Simulation summary

Al5GaIn2N8 in Cm by DFT-r2SCAN => energy of formation -1.06 eV per atom
NiSr2O2ClI in I4mm by DFT-r2SCAN => net moment 0.17 μB per atom
6H-SiC in P63mc by DFT-PBEsol (remark: doubtful: the result may have an error that comes from the set-up or the analysis) => hole mass (harmonic mean over directions) 0.623 m_e [observed: hole mass 1 m_e (6H)]
HfNAt in Pmmn by vdW-DF2 => mean electron mass 0.45 electron masses
NiCoTi2Ge2 in Pmc21, at the lattice parameters of Ti2CoIrGe2 by mBEEF => density of states within about 0.4 eV of the Fermi level 0.719 states/eV per atom
GeSe in P63/mmc, (10-10) biaxial strain, ε = -2.4% by HISS => calculated band gap 0.00 eV [observed: unstrained GeSe (Pnma): band gap 1.0 eV (single crystal, optical absorption)]
Nb2GeSe2 in R-3m, -3.6% strain along the [1-100] axis, no transverse cell relaxation by r2SCAN+D3(BJ) => energy relative to the unstrained cell 12.32 meV/atom, uniaxial stress, positive in tension -5.418 GPa
MnCuRbTe2 in I-4m2, +2.4% [001] uniaxial strain by DFT-r2SCAN => volume 29.7 Å³ per atom
C5H5BrClN in Pca21 by rVV10 (remark: doubtful) => hole mass (harmonic mean over directions) 4.278 m_e
GaYCl6 in R-3 by LMBJ => mean electron mass 0.88 electron masses
Pt6V2B in Fm-3m by DFT-PBEsol => elastic constant C44 38.99 GPa, largest spin moment on one atom 2.099 μB, Poisson's ratio (Hill average) 0.402, longitudinal speed of sound in a polycrystal 4.360 km/s, transverse speed of sound in a polycrystal 1.769 km/s, elastic Debye temperature 246.3 K
CdZnS2 in P-4m2, +1.6% biaxial strain in the (110) plane, other dimensions held by HSE06@PBE => calculated smallest direct gap 2.348 eV
AuNi2Hf2 in P4/mbm, (100) biaxial strain, ε = -2% by DFT-HSE06 => calculated band gap 0.00 eV
AlLiSiGeO6 in P2, (010) biaxial strain, ε = +0.5% by DFT-HSE06 => lattice constant a 5.333 Å, lattice constant b 5.573 Å, lattice constant c 5.371 Å, density 2.760 g/cm³, mean distance to the nearest neighbour 1.697 Å, shortest distance from Li to its first shell of neighbours 1.973 Å
W2NiLa2Sr2O12 in R-3m, at a pressure of 10 GPa by SevenNet-0 (machine-learned potential) => volume 12.1 Å³ per atom
Pt3Ag5 in Cmmm by DFT-r2SCAN (remark: doubtful) => density of states within about 0.2 eV of the Fermi level 0.364 states/eV per atom